Simulation summary

| compound | symmetry | system | lab value | functional | volume [Å³/atom] |
|---|---|---|---|---|---|
| L21 FeCo$_{2}$Ga | - | - | volume = 11.80 Å³/atom (diffraction) | DFT (PBEsol) | 11.2 |
| MgMoN$_{2}$ | P6$_{3}$/mmc | biaxially strained by +1.5% in the (10$\bar{1}$0) plane | unstrained MgMoN2 (P63/mmc): volume = 9.68 Å³/atom (298 K, diffraction) | vdW-DF3-opt1 | 9.8 |
| InN | F-43m | - | InN (P63mc): volume = 15.39 Å³/atom (diffraction) | r2SCAN+D4 | 15.5 |
| La2Ni2AsSb | Amm2 | - | - | MACE-MPA-0 (machine-learned potential) | 22.3 |
| Sn$_{2}$TeSe$_{4}$S$_{2}$ | C2 | - | - | rVV10 | 26.6 |
| TaRuIrAl | Pmmm | - | - | DFT (PBEsol) | 14.6 |
| AgTlI$_{4}$ | I$\bar{4}$ | at 3 gigapascals | - | DFT (PBEsol) | 33.5 |
| Sb$_{2}$ZrO$_{5}$ | Cmc2$_{1}$ | - | - | SevenNet-0 (machine-learned potential) | 15.9 |
| Cd$_{3}$Be$_{3}$S$_{5}$Te | P3m1 | - | - | SevenNet-0 (machine-learned potential) | 21.1 |
| vulcanite CuTe | - | - | volume = 21.37 Å³/atom (diffraction) | optPBE-vdW | 24.2 |
| Ca$_{2}$Ta$_{2}$O$_{7}$ | Fd$\bar{3}$m | at 2.5 gigapascals | Ca2Ta2O7 (Fd-3m) at ambient pressure: volume = 12.67 Å³/atom (diffraction) | PET-OMat-S (machine-learned potential) | 13.1 |
| RbAuO$_{2}$ | Cmcm | - | volume = 20.89 Å³/atom (diffraction) | WC | 22.0 |
| Li$_{3}$N | Pm$\bar{3}$m | -1% [001] uniaxial strain | unstrained Li3N (P6/mmm): volume = 11.36 Å³/atom (diffraction) | DFT (r2SCAN) | 14.3 |
| K$_{6}$B$_{2}$As$_{3}$P | P1 | - | - | DFT (r2SCAN) | 30.5 |
| Hf$_{2}$SnS$_{6}$ | P$\bar{3}$m1 | at 0.5 gigapascals | - | PET-MAD-S 1.6+D3(BJ) (machine-learned potential) | 22.2 |
| CaTl$_{2}$O$_{2}$ | R$\bar{3}$m | - | - | r2SCAN+D3(BJ) | 19.0 |